Relaxed structures from a DFT study of interstitial Cr in Dy2O3 (Ia-3)

They can include metastable forms and reference structures, such as a clean host or a free molecule. Learned potentials proposed many of the starting structures, and made any amorphous part.

A periodic cell (CrDy32O48, charge +5, atomic moments summing to 0.9 μB), relaxed in r2SCAN with forces of up to 0.23 eV/Å left:
81
Lattice="0 0 -10.5989 0 10.5989 0 10.5989 0 0" pbc="T T T"
Dy 2.312 3.021 -10.557
Dy 10.567 5.385 -10.576
Dy 7.971 7.619 -10.585
Dy 2.567 8.312 -10.585
Dy 10.557 10.527 -10.576
Dy 8.186 2.285 -10.549
Dy 5.156 5.65 -10.511
Dy 5.385 10.314 -10.512
O 4.087 1.568 -10.084
O 6.451 3.756 -10.045
O 1.506 6.673 -9.514
O 9.037 9.238 -9.509
O 9.597 1.469 -9.164
O 0.944 3.85 -9.154
O 4.024 3.997 -9.231
O 6.342 6.818 -9.157
O 4.205 9.122 -9.158
O 6.586 1.224 -9.116
O 9.199 6.359 -9.081
O 1.334 9.554 -9.079
Dy 10.565 7.957 -8.246
Dy 8.277 0.002 -7.878
Dy 5.289 2.625 -7.948
Dy 2.244 5.316 -7.874
Dy 7.65 5.424 -7.808
Dy 2.874 10.476 -7.793
Dy 10.563 2.654 -7.519
Dy 5.272 7.961 -7.531
O 3.923 6.303 -6.822
O 6.619 9.592 -6.793
O 1.335 1.033 -6.738
O 4.137 1.422 -6.679
O 6.388 3.88 -6.681
O 9.195 4.282 -6.742
O 1.022 6.766 -6.663
O 9.524 9.125 -6.652
O 9.069 1.384 -6.297
O 1.466 3.927 -6.298
O 6.792 6.705 -6.31
O 3.743 9.196 -6.305
Dy 5.273 5.367 -5.252
Dy 2.578 7.605 -5.271
Dy 7.956 8.299 -5.273
Dy 10.57 10.596 -5.254
Dy 2.554 2.3 -5.242
Dy 7.978 3.012 -5.248
Dy 10.558 5.309 -5.249
Dy 5.258 10.543 -5.247
O 6.751 1.374 -4.224
O 3.783 3.939 -4.225
O 9.064 6.678 -4.213
O 1.472 9.226 -4.221
O 1.012 1.483 -3.87
O 9.516 3.826 -3.87
O 4.204 6.811 -3.932
O 6.333 9.106 -3.928
O 3.893 1.039 -3.811
O 6.642 4.275 -3.817
O 1.34 6.348 -3.772
O 9.195 9.562 -3.769
Dy 5.27 2.657 -3.185
Dy 10.566 7.954 -2.965
Dy 2.905 5.349 -2.703
Dy 7.636 10.565 -2.705
Dy 8.236 5.318 -2.612
Dy 2.295 10.593 -2.613
Dy 5.267 7.965 -2.365
Dy 10.56 2.653 -2.325
O 9.139 1.069 -1.468
O 1.382 4.244 -1.475
O 6.574 6.367 -1.429
O 1.023 9.101 -1.351
O 3.959 9.556 -1.428
O 4.345 3.678 -1.259
O 9.511 6.809 -1.348
O 6.167 1.722 -1.222
O 3.697 6.688 -1.083
O 6.836 9.245 -1.082
O 1.415 1.354 -0.98
O 9.109 3.952 -0.972
Cr 5.228 2.715 -0.092

A periodic cell (CrDy32O48, charge +4, atomic moments summing to 1.8 μB), relaxed in r2SCAN with forces of up to 0.11 eV/Å left:
81
Lattice="0 0 -10.5989 0 10.5989 0 10.5989 0 0" pbc="T T T"
Dy 2.594 3.016 -10.598
Cr 5.298 7.971 -10.551
O 1.45 6.68 -9.602
O 9.138 9.275 -9.603
O 3.731 1.396 -9.506
O 6.856 3.959 -9.507
O 6.213 6.979 -9.355
O 4.377 8.972 -9.359
O 9.542 1.533 -9.237
O 1.043 3.822 -9.236
O 6.613 1.085 -9.15
O 3.973 4.266 -9.149
O 9.18 6.388 -9.112
O 1.407 9.568 -9.114
Dy 10.593 7.979 -8.27
Dy 5.294 2.677 -8.235
Dy 8.269 0.039 -7.976
Dy 2.318 5.315 -7.977
Dy 2.93 0.066 -7.895
Dy 7.655 5.29 -7.893
Dy 10.592 2.677 -7.617
Dy 5.292 7.977 -7.447
O 1.365 1.067 -6.809
O 9.219 4.285 -6.808
O 3.915 6.36 -6.787
O 6.671 9.593 -6.789
O 4.231 1.534 -6.66
O 6.355 3.818 -6.658
O 1.037 6.805 -6.709
O 9.551 9.149 -6.708
O 9.089 1.403 -6.367
O 1.496 3.951 -6.368
O 6.774 6.695 -6.369
O 3.809 9.258 -6.372
Dy 10.581 0.04 -5.316
Dy 5.306 0.085 -5.344
Dy 2.609 2.334 -5.306
Dy 7.975 3.019 -5.303
Dy 0.003 5.316 -5.318
Dy 5.278 5.268 -5.342
Dy 2.589 7.623 -5.344
Dy 7.997 8.331 -5.343
O 6.823 1.413 -4.26
O 3.761 3.939 -4.259
O 9.094 6.704 -4.286
O 1.491 9.249 -4.287
O 1.043 1.504 -3.929
O 9.541 3.854 -3.926
O 4.178 6.758 -3.938
O 6.406 9.196 -3.94
O 3.944 1.04 -3.795
O 6.64 4.313 -3.791
O 1.373 6.356 -3.832
O 9.213 9.597 -3.829
Dy 10.592 7.977 -3.056
Dy 5.292 2.675 -3.049
Dy 2.297 0.021 -2.696
Dy 7.646 0.109 -2.734
Dy 2.937 5.244 -2.735
Dy 8.289 5.332 -2.696
Dy 5.29 7.98 -2.641
Dy 10.592 2.676 -2.34
O 9.22 1.076 -1.506
O 1.365 4.278 -1.506
O 6.602 6.553 -1.456
O 3.977 9.408 -1.468
O 6.358 1.538 -1.417
O 4.225 3.812 -1.417
O 9.613 6.792 -1.421
O 0.973 9.161 -1.421
O 1.523 1.391 -1.074
O 9.063 3.963 -1.072
O 4.067 6.85 -0.675
O 6.519 9.105 -0.675
Dy 5.199 0.306 -0.071
Dy 5.385 5.045 -0.072
Dy 0.001 0.095 -0.011
Dy 7.989 2.337 -0.001
Dy 10.587 5.261 -0.01
Dy 8.195 7.619 -0.035
Dy 2.396 8.336 -0.035

A periodic cell (CrDy32O48, charge +4, atomic moments summing to 1.8 μB), relaxed in r2SCAN with forces of up to 0.22 eV/Å left:
81
Lattice="0 0 -10.5989 0 10.5989 0 10.5989 0 0" pbc="T T T"
Dy 2.689 3.053 -10.581
Dy 5.275 5.348 -10.561
Dy 0.091 5.35 -10.595
Dy 7.98 7.459 -10.578
Dy 2.692 8.24 -10.578
Dy 0.331 0.077 -10.49
Cr 8.043 10.568 -10.516
O 9.004 9.338 -9.63
O 3.828 1.421 -9.515
O 6.767 3.944 -9.46
O 1.543 6.663 -9.519
O 6.851 0.678 -9.339
O 9.352 1.397 -9.311
O 4.277 9.152 -9.256
O 1.036 3.787 -9.236
O 6.368 6.791 -9.198
O 9.267 6.375 -9.095
O 3.945 4.261 -9.046
O 1.409 9.513 -9.017
Dy 5.255 2.736 -8.224
Dy 0.073 7.903 -8.218
Dy 3.029 0.005 -7.884
Dy 2.341 5.313 -7.9
Dy 7.632 5.35 -7.872
Dy 8.339 0.035 -7.654
Dy 0.038 2.706 -7.577
Dy 5.321 7.979 -7.6
O 1.399 1.079 -6.812
O 9.259 4.29 -6.777
O 3.955 6.371 -6.784
O 4.289 1.511 -6.65
O 6.363 3.836 -6.657
O 1.077 6.813 -6.652
O 9.577 9.116 -6.678
O 6.685 9.601 -6.725
O 9.176 1.435 -6.265
O 1.496 3.926 -6.339
O 6.815 6.715 -6.32
O 3.832 9.243 -6.327
Dy 0.102 0.018 -5.28
Dy 5.272 0.017 -5.266
Dy 2.687 2.342 -5.28
Dy 7.982 3.062 -5.275
Dy 0.041 5.33 -5.267
Dy 5.323 5.328 -5.29
Dy 2.685 7.624 -5.279
Dy 7.981 8.276 -5.264
O 6.804 1.423 -4.295
O 3.852 3.94 -4.236
O 9.159 6.716 -4.232
O 1.54 9.245 -4.231
O 1.086 1.516 -3.906
O 9.605 3.838 -3.9
O 4.292 6.818 -3.907
O 6.393 9.118 -3.856
O 3.97 1.084 -3.754
O 6.711 4.297 -3.783
O 1.409 6.374 -3.778
O 9.282 9.611 -3.816
Dy 5.339 2.707 -2.978
Dy 0.05 7.984 -2.951
Dy 7.624 0.039 -2.852
Dy 2.354 0.005 -2.68
Dy 3.028 5.316 -2.66
Dy 8.338 5.351 -2.683
Dy 0.117 2.743 -2.335
Dy 5.298 7.898 -2.339
O 1.422 4.265 -1.512
O 6.703 6.375 -1.46
O 3.973 9.514 -1.542
O 9.598 6.797 -1.357
O 6.528 1.504 -1.307
O 4.316 3.808 -1.331
O 1.097 9.157 -1.3
O 9.113 0.672 -1.209
O 1.554 1.423 -1.052
O 9.201 3.945 -1.095
O 3.83 6.665 -1.036
O 7.007 9.385 -0.867
Dy 5.078 0.075 -0.075
Dy 7.961 2.65 -0.004

A periodic cell (CrDy32O48, atomic moments summing to 3.6 μB), relaxed in r2SCAN with forces of up to 0.31 eV/Å left:
81
Lattice="0 0 -10.5989 0 10.5989 0 10.5989 0 0" pbc="T T T"
Dy 10.573 0.018 -10.595
Dy 2.679 2.907 -10.575
Dy 7.94 7.625 -10.588
O 3.837 1.33 -9.536
O 6.84 3.889 -9.535
O 9.102 9.232 -9.537
O 1.478 6.657 -9.37
O 9.544 1.495 -9.213
O 1.058 3.769 -9.206
O 6.36 6.753 -9.232
O 4.271 9.09 -9.239
O 6.684 1.023 -9.101
O 3.938 4.235 -9.113
O 9.215 6.373 -9.073
O 1.374 9.565 -9.121
Dy 5.325 2.62 -8.284
Dy 0.003 7.954 -8.259
Dy 7.631 5.283 -7.936
Dy 3.012 10.566 -7.94
Dy 8.296 10.586 -7.93
Dy 2.334 5.234 -7.838
Dy 0.012 2.619 -7.599
Dy 5.305 7.918 -7.63
O 1.389 1.004 -6.786
O 9.233 4.221 -6.804
O 3.953 6.317 -6.781
O 6.685 9.518 -6.802
O 4.277 1.464 -6.681
O 6.364 3.774 -6.671
O 1.047 6.778 -6.648
O 9.567 9.096 -6.65
O 3.827 9.202 -6.352
O 9.12 1.342 -6.323
O 1.483 3.876 -6.299
O 6.825 6.652 -6.346
Dy 2.665 2.262 -5.306
Dy 7.971 2.962 -5.294
Dy 5.339 5.281 -5.312
Dy 10.584 5.281 -5.307
Dy 2.662 7.599 -5.311
Dy 7.983 8.266 -5.282
Dy 0.01 10.565 -5.266
Dy 5.325 10.566 -5.306
O 6.819 1.341 -4.261
O 3.837 3.891 -4.308
O 9.129 6.651 -4.24
O 1.523 9.196 -4.241
O 4.285 6.784 -3.955
O 1.057 1.489 -3.917
O 9.569 3.78 -3.924
O 1.396 6.28 -3.891
O 6.377 9.088 -3.937
O 3.945 1.018 -3.818
O 6.685 4.227 -3.806
O 9.269 9.502 -3.769
Dy 5.318 2.616 -3.002
Dy 0.091 7.859 -2.909
Dy 3.006 5.288 -2.773
Dy 2.304 0.007 -2.665
Dy 8.293 5.288 -2.666
Dy 7.646 10.576 -2.66
Dy 0.026 2.657 -2.293
Dy 5.331 7.944 -2.33
O 9.24 1.059 -1.507
O 6.696 6.338 -1.514
O 3.927 9.557 -1.504
O 6.365 1.474 -1.377
O 4.284 3.761 -1.39
O 1.455 4.233 -1.429
O 9.473 6.791 -1.36
O 1 9.215 -1.388
O 9.1 3.911 -1.063
O 3.952 6.657 -1.111
O 6.805 9.222 -1.057
O 1.5 1.365 -1.038
Cr 2.545 5.786 -0.135
Dy 2.598 8.408 -0.062
Dy 7.964 2.281 -0.006
Dy 5.423 5.225 -0.025
Dy 10.503 5.31 0.001
Dy 5.324 10.578 0

A periodic cell (CrDy32O48, charge +4, atomic moments summing to 1.8 μB), relaxed in r2SCAN with forces of up to 0.12 eV/Å left:
81
Lattice="0 0 -10.5989 0 10.5989 0 10.5989 0 0" pbc="T T T"
Dy 5.376 10.582 -10.588
Dy 10.333 5.252 -10.508
O 1.668 6.574 -9.68
O 3.885 1.389 -9.487
O 6.827 3.907 -9.538
O 9.113 9.267 -9.542
O 3.793 4.66 -9.38
O 9.604 1.531 -9.256
O 1.238 3.87 -9.292
O 6.375 6.774 -9.285
O 4.284 9.136 -9.225
O 6.708 1.063 -9.072
O 1.389 9.557 -9.123
O 9.248 6.42 -9.04
Dy 5.404 2.585 -8.248
Dy 10.584 8.029 -8.243
Dy 8.312 0.019 -7.919
Dy 7.627 5.325 -7.909
Dy 3.024 10.579 -7.895
Dy 2.308 5.287 -7.701
Dy 0.023 2.629 -7.608
Dy 5.329 7.944 -7.628
O 1.395 1.038 -6.802
O 9.252 4.252 -6.833
O 3.966 6.317 -6.758
O 6.694 9.553 -6.809
O 4.292 1.491 -6.682
O 6.367 3.817 -6.677
O 1.079 6.809 -6.716
O 9.577 9.113 -6.678
O 9.147 1.397 -6.354
O 6.825 6.686 -6.354
O 1.483 3.9 -6.282
O 3.842 9.212 -6.346
Dy 0.01 0.002 -5.295
Dy 5.33 0.001 -5.314
Dy 2.669 2.264 -5.305
Dy 7.968 2.985 -5.304
Dy 5.385 5.313 -5.298
Dy 10.553 5.313 -5.31
Dy 2.669 7.652 -5.304
Dy 7.969 8.307 -5.305
O 6.791 1.396 -4.256
O 3.854 3.901 -4.327
O 9.114 6.687 -4.254
O 1.497 9.213 -4.263
O 1.046 1.492 -3.926
O 9.569 3.818 -3.932
O 4.259 6.807 -3.891
O 6.361 9.111 -3.93
O 3.944 1.038 -3.806
O 6.685 4.251 -3.776
O 1.373 6.317 -3.849
O 9.243 9.554 -3.8
Dy 5.315 2.63 -3.001
Dy 0.01 7.945 -2.98
Dy 3.029 5.286 -2.905
Dy 7.625 0.019 -2.689
Dy 8.307 5.326 -2.7
Dy 2.316 10.58 -2.714
Dy 10.533 2.586 -2.361
Dy 5.352 8.028 -2.366
O 6.687 6.419 -1.567
O 9.229 1.064 -1.536
O 3.95 9.556 -1.486
O 6.33 1.53 -1.352
O 1.054 9.139 -1.384
O 4.099 3.863 -1.32
O 9.558 6.776 -1.325
O 1.542 4.66 -1.227
O 1.454 1.391 -1.123
O 9.105 3.907 -1.071
O 6.823 9.266 -1.067
O 3.664 6.571 -0.926
Dy 5.598 5.251 -0.102
Dy 7.966 2.276 -0.005
Dy 2.669 2.69 -0.005
Cr 2.664 5.384 -0.002
Dy 7.967 7.69 -0.004
Dy 2.669 8.48 -0.006
Dy 10.562 10.583 -0.02

A periodic cell (CrDy32O48, charge +6), relaxed in r2SCAN with forces of up to 0.44 eV/Å left:
81
Lattice="0 0 -10.5989 0 10.5989 0 10.5989 0 0" pbc="T T T"
Dy 5.39 10.592 -10.597
Dy 10.263 5.218 -10.479
O 1.701 6.594 -9.707
O 3.899 1.431 -9.476
O 6.816 3.883 -9.531
O 3.721 4.823 -9.466
O 9.118 9.262 -9.538
O 9.613 1.544 -9.255
O 1.273 3.932 -9.311
O 6.361 6.75 -9.31
O 4.286 9.156 -9.229
O 6.73 1.027 -9.081
O 1.386 9.555 -9.115
O 9.25 6.416 -9.032
Dy 5.459 2.511 -8.2
Dy 10.559 8.05 -8.224
Dy 8.318 0.004 -7.912
Dy 7.624 5.314 -7.899
Dy 3.029 10.583 -7.884
Dy 0.009 2.607 -7.59
Dy 2.298 5.258 -7.631
Dy 5.34 7.947 -7.634
O 1.397 1.027 -6.803
O 9.253 4.246 -6.84
O 3.972 6.298 -6.768
O 6.695 9.55 -6.809
O 4.295 1.464 -6.67
O 6.376 3.812 -6.671
O 1.088 6.793 -6.736
O 9.573 9.102 -6.669
O 9.152 1.391 -6.353
O 6.825 6.682 -6.365
O 3.841 9.194 -6.351
O 1.476 3.885 -6.254
Dy 2.669 2.239 -5.304
Dy 7.971 2.974 -5.303
Dy 5.412 5.308 -5.302
Dy 10.526 5.31 -5.308
Dy 2.671 7.656 -5.303
Dy 7.97 8.293 -5.305
Dy 0.01 10.581 -5.298
Dy 5.327 10.579 -5.308
O 3.866 3.885 -4.355
O 6.786 1.391 -4.258
O 1.496 9.194 -4.257
O 9.113 6.684 -4.243
O 1.043 1.467 -3.936
O 9.563 3.816 -3.937
O 4.252 6.79 -3.873
O 6.367 9.1 -3.939
O 3.942 1.026 -3.803
O 6.685 4.245 -3.771
O 1.367 6.297 -3.84
O 9.243 9.55 -3.798
Dy 5.33 2.607 -3.018
Dy 3.041 5.256 -2.978
Dy 0.002 7.947 -2.973
Dy 7.619 0.007 -2.698
Dy 8.311 5.316 -2.71
Dy 2.309 10.583 -2.724
Dy 10.473 2.511 -2.406
Dy 5.377 8.048 -2.386
O 6.684 6.414 -1.577
O 9.206 1.027 -1.524
O 3.954 9.557 -1.494
O 6.319 1.542 -1.352
O 1.054 9.156 -1.379
O 4.062 3.923 -1.303
O 9.572 6.75 -1.301
O 1.439 1.435 -1.135
O 9.111 3.883 -1.078
O 1.61 4.824 -1.143
O 6.82 9.261 -1.072
O 3.632 6.587 -0.904
Dy 5.665 5.219 -0.131
Dy 7.965 2.256 -0.005
Dy 2.67 2.696 -0.004
Cr 2.662 5.518 -0.004
Dy 7.968 7.702 -0.004
Dy 2.67 8.576 -0.005
Dy 10.55 10.593 -0.01

A periodic cell (CrDy32O48, charge +4, atomic moments summing to 1.8 μB), relaxed in r2SCAN with forces of up to 0.14 eV/Å left:
81
Lattice="0 0 -10.5989 0 10.5989 0 10.5989 0 0" pbc="T T T"
O 3.823 1.379 -9.571
O 6.781 3.969 -9.612
O 1.5 6.657 -9.539
O 9.539 1.503 -9.251
O 4.201 9.081 -9.263
O 8.873 9.148 -9.316
O 1.065 3.78 -9.226
O 6.653 1.116 -9.104
O 3.939 4.291 -9.139
O 6.646 7.175 -9.12
O 1.372 9.619 -9.148
O 9.131 6.631 -8.747
Dy 5.261 2.673 -8.302
Dy 0.255 7.975 -8.247
Dy 2.995 0.036 -7.976
Dy 8.243 0.223 -7.973
Cr 7.959 7.943 -7.956
Dy 7.674 5.064 -7.938
Dy 2.323 5.251 -7.936
Dy 5.064 7.912 -7.664
Dy 0.058 2.615 -7.61
O 6.786 9.255 -7.164
O 1.379 0.996 -6.773
O 9.264 4.172 -6.807
O 3.946 6.268 -6.764
O 9.271 8.712 -6.792
O 4.253 1.508 -6.686
O 6.378 3.784 -6.661
O 7.045 6.738 -6.597
O 1.117 6.805 -6.648
O 3.818 9.229 -6.372
O 9.136 1.318 -6.299
O 1.495 3.908 -6.341
Dy 5.228 0.038 -5.268
Dy 2.653 2.31 -5.309
Dy 7.979 2.964 -5.259
Dy 5.289 5.232 -5.271
Dy 0.014 5.286 -5.299
Dy 2.679 7.595 -5.254
Dy 0.055 0.034 -5.222
Dy 7.928 8.188 -5.075
O 6.773 1.362 -4.301
O 3.838 3.922 -4.279
O 9.098 6.628 -4.185
O 1.518 9.215 -4.247
O 6.29 9.124 -3.969
O 1.04 1.47 -3.932
O 9.574 3.799 -3.919
O 4.303 6.762 -3.935
O 3.932 1.024 -3.832
O 6.692 4.236 -3.791
O 1.39 6.329 -3.814
O 9.238 9.515 -3.827
Dy 5.311 2.638 -2.998
Dy 0.048 7.925 -2.986
Dy 7.613 0.043 -2.69
Dy 2.998 5.296 -2.671
Dy 8.304 5.243 -2.623
Dy 2.32 10.59 -2.642
Dy 0.008 2.649 -2.315
Dy 5.27 7.961 -2.327
O 9.225 1.051 -1.522
O 1.386 4.262 -1.481
O 6.679 6.371 -1.486
O 3.928 9.557 -1.499
O 6.343 1.489 -1.393
O 4.278 3.817 -1.381
O 1.015 9.124 -1.378
O 9.627 6.762 -1.344
O 3.799 6.671 -1.066
O 6.819 9.258 -1.128
O 1.481 1.364 -1.034
O 9.145 3.925 -1.012
Dy 7.989 7.698 -0.238
Dy 7.938 2.323 -0.053
Dy 5.263 5.253 -0.091
Dy 2.639 8.292 -0.058
Dy 5.305 0.001 -0.014
Dy 0.028 0.055 -0.042
Dy 2.665 2.976 -0.004
Dy 0.091 5.249 -0.046

A periodic cell (CrDy32O48, charge +5, atomic moments summing to 0.9 μB), relaxed in r2SCAN with forces of up to 0.15 eV/Å left:
81
Lattice="0 0 -10.5989 0 10.5989 0 10.5989 0 0" pbc="T T T"
O 3.816 1.383 -9.568
O 6.783 3.989 -9.62
O 1.501 6.649 -9.542
O 4.195 9.081 -9.261
O 9.524 1.492 -9.247
O 1.064 3.779 -9.225
O 8.795 9.127 -9.245
O 6.632 1.138 -9.106
O 3.94 4.3 -9.147
O 6.695 7.35 -9.096
O 1.347 9.616 -9.139
O 9.11 6.625 -8.807
Dy 5.245 2.689 -8.299
Dy 0.28 7.937 -8.274
Dy 2.987 0.047 -7.977
Dy 8.197 0.278 -7.964
Cr 7.96 7.943 -7.955
Dy 7.721 5.01 -7.948
Dy 2.333 5.245 -7.935
Dy 0.073 2.602 -7.613
Dy 5.041 7.957 -7.637
O 6.806 9.266 -7.098
O 1.379 0.992 -6.765
O 9.286 4.152 -6.805
O 3.974 6.276 -6.774
O 9.224 8.551 -6.817
O 4.254 1.513 -6.687
O 6.392 3.8 -6.665
O 1.125 6.81 -6.651
O 7.13 6.762 -6.669
O 3.816 9.241 -6.369
O 9.133 1.303 -6.291
O 1.502 3.909 -6.344
Dy 5.231 0.049 -5.265
Dy 2.656 2.313 -5.305
Dy 5.271 5.209 -5.26
Dy 0.022 5.282 -5.294
Dy 0.071 0.059 -5.198
Dy 7.981 2.964 -5.25
Dy 2.686 7.596 -5.248
Dy 7.891 8.189 -5.029
O 6.772 1.367 -4.303
O 3.832 3.923 -4.279
O 1.522 9.218 -4.25
O 9.085 6.622 -4.188
O 6.269 9.129 -3.951
O 1.046 1.479 -3.924
O 9.573 3.801 -3.918
O 4.314 6.761 -3.935
O 9.225 9.508 -3.859
O 3.934 1.027 -3.83
O 6.689 4.243 -3.789
O 1.394 6.335 -3.822
Dy 5.306 2.635 -2.998
Dy 0.054 7.928 -3.001
Dy 7.611 0.058 -2.691
Dy 2.99 5.294 -2.671
Dy 8.305 5.236 -2.623
Dy 2.327 10.596 -2.642
Dy 0.012 2.657 -2.315
Dy 5.262 7.962 -2.312
O 9.227 1.05 -1.523
O 1.383 4.264 -1.483
O 6.691 6.384 -1.454
O 3.923 9.555 -1.491
O 6.343 1.492 -1.394
O 4.271 3.812 -1.389
O 9.648 6.761 -1.361
O 1.003 9.129 -1.377
O 3.795 6.671 -1.063
O 6.831 9.269 -1.128
O 1.485 1.368 -1.035
O 9.145 3.926 -1.009
Dy 8.026 7.705 -0.286
Dy 0.046 0.082 -0.053
Dy 7.936 2.329 -0.062
Dy 5.247 5.232 -0.116
Dy 2.633 8.294 -0.064
Dy 5.295 0.01 -0.019
Dy 2.661 2.979 -0.008
Dy 0.087 5.243 -0.048

A periodic cell (CrDy64O96, charge +4, atomic moments summing to 1.8 μB), relaxed in r2SCAN with forces of up to 0.14 eV/Å left:
161
Lattice="-10.5989 -10.5989 0 -10.5989 0 -10.5989 0 -10.5989 -10.5989" pbc="T T T"
Dy -15.923 -15.924 -21.19
O -12.232 -11.876 -20.257
O -14.874 -14.423 -19.828
O -17.289 -16.953 -19.709
Dy -13.613 -15.912 -18.534
Dy -12.886 -10.588 -18.277
Dy -15.913 -13.242 -18.222
Dy -10.593 -7.913 -18.184
O -17.279 -14.848 -17.414
O -14.547 -11.612 -17.365
O -9.245 -9.553 -17.42
O -16.954 -19.708 -17.267
O -14.865 -17.386 -17.287
O -11.657 -12.094 -17.297
O -19.727 -17.293 -16.958
O -14.424 -14.507 -16.956
O -12.064 -9.191 -16.883
Dy -13.248 -18.188 -15.94
Dy -15.91 -15.887 -15.914
Dy -18.55 -13.596 -15.898
Dy -13.27 -12.931 -15.864
Dy -15.926 -10.61 -15.854
Dy -10.558 -10.602 -15.857
Dy -5.334 -10.597 -15.928
Dy -7.949 -8.285 -15.895
Dy -10.593 -5.287 -15.88
O -14.429 -19.795 -14.906
O -12.098 -14.529 -14.867
O -9.098 -11.976 -14.86
O -14.404 -9.234 -14.859
O -17.387 -17.281 -14.848
O -11.64 -17.397 -14.539
O -16.948 -14.411 -14.526
O -14.854 -12.11 -14.518
O -9.544 -9.11 -14.524
O -11.632 -6.786 -14.506
O -14.525 -16.939 -14.421
O -9.224 -14.857 -14.409
O -19.826 -14.846 -14.383
O -11.965 -11.653 -14.417
O -6.659 -9.551 -14.378
Dy -15.906 -18.511 -13.607
Dy -10.596 -13.253 -13.59
Dy -3.023 -10.586 -13.476
Dy -18.21 -15.901 -13.259
Dy -12.918 -15.866 -13.294
Dy -8.308 -10.602 -13.265
Dy -12.883 -5.312 -13.256
Dy -13.581 -10.603 -13.24
Dy -10.508 -18.467 -12.969
Dy -15.894 -13.255 -12.907
Dy -5.337 -13.317 -12.948
Dy -10.597 -7.956 -12.897
O -6.661 -11.692 -12.162
O -9.221 -16.945 -12.135
O -14.533 -14.889 -12.077
O -17.278 -11.669 -12.094
O -11.957 -9.559 -12.094
O -9.214 -6.351 -12.083
O -11.651 -14.412 -11.981
O -9.543 -12.108 -11.974
O -14.851 -9.116 -11.97
O -11.624 -3.822 -11.964
O -20.149 -12.058 -11.912
O -4.104 -9.113 -11.928
O -6.312 -6.817 -11.943
O -12.127 -20.542 -11.82
O -12.04 -17.287 -11.724
O -6.795 -14.538 -11.658
O -17.403 -14.548 -11.638
O -14.404 -11.985 -11.646
O -9.066 -9.242 -11.628
O -12.088 -6.671 -11.632
O -3.633 -11.841 -11.497
Dy -5.564 -10.54 -10.692
Dy -7.919 -18.188 -10.595
Dy -10.57 -15.854 -10.61
Dy -13.249 -13.592 -10.596
Dy -18.512 -12.949 -10.586
Dy -7.979 -12.944 -10.605
Dy -15.894 -10.611 -10.604
Dy -10.603 -10.61 -10.59
Dy -13.249 -8.299 -10.596
Dy -2.672 -7.975 -10.619
Dy -7.975 -7.591 -10.603
Dy -10.576 -5.324 -10.6
Dy -5.336 -5.252 -10.584
Dy -13.252 -3.169 -10.598
Cr -2.599 -10.661 -10.549
Dy -20.895 -10.537 -10.509
O -9.095 -14.552 -9.558
O -17.435 -9.243 -9.564
O -14.411 -6.671 -9.56
O -12.092 -11.984 -9.547
O -6.766 -9.188 -9.52
O -3.86 -6.685 -9.472
O -9.101 -3.94 -9.529
O -3.774 -9.943 -9.372
O -9.602 -17.439 -9.26
O -6.345 -12.057 -9.282
O -1.261 -9.204 -9.316
O -14.848 -14.411 -9.212
O -16.952 -12.109 -9.219
O -11.646 -9.115 -9.223
O -9.549 -6.797 -9.219
O -11.965 -14.887 -9.115
O -9.218 -11.669 -9.1
O -14.541 -9.559 -9.098
O -6.676 -6.347 -9.057
O -11.976 -4.218 -9.098
O -9.23 -1.094 -9.031
Dy -10.603 -13.254 -8.287
Dy -15.9 -7.957 -8.296
Dy -5.388 -7.868 -8.227
Dy -10.555 -2.721 -8.238
Dy -12.916 -10.602 -7.952
Dy -8.293 -15.901 -7.936
Dy -18.184 -10.606 -7.921
Dy -7.626 -10.612 -7.928
Dy -8.293 -5.309 -7.923
Dy -2.984 -5.266 -7.901
Dy -10.606 -7.956 -7.613
Dy -5.301 -2.653 -7.602
O -14.532 -11.651 -6.773
O -9.219 -9.548 -6.802
O -11.973 -6.333 -6.809
O -1.376 -6.344 -6.778
O -6.671 -4.258 -6.779
O -9.553 -14.415 -6.67
O -11.642 -12.109 -6.673
O -6.339 -9.106 -6.667
O -4.258 -6.796 -6.654
O -9.559 -3.802 -6.665
O -6.806 -11.974 -6.361
O -12.092 -9.232 -6.338
O -9.106 -6.672 -6.335
O -3.797 -3.926 -6.325
O -6.796 -1.378 -6.328
Dy -13.23 -12.921 -5.322
Dy -10.577 -10.605 -5.337
Dy -7.948 -8.285 -5.298
Dy -2.653 -7.585 -5.252
Dy -10.597 -5.311 -5.301
Dy -5.298 -5.307 -5.291
Dy -7.947 -2.997 -5.295
O -6.79 -6.672 -4.258
O -9.097 -11.975 -4.238
O -1.478 -3.905 -4.238
O -9.555 -9.105 -3.929
O -6.334 -3.799 -3.921
O -4.244 -1.492 -3.886
O -11.958 -11.603 -3.82
O -6.677 -9.547 -3.794
O -3.923 -6.335 -3.783
Dy -10.59 -13.238 -2.972
Dy -5.291 -7.956 -2.982
Dy -8.266 -10.616 -2.678
Dy -7.6 -5.308 -2.669
O -3.922 -4.222 -1.495
O -6.346 -6.797 -1.376
O -9.117 -9.187 -1.084
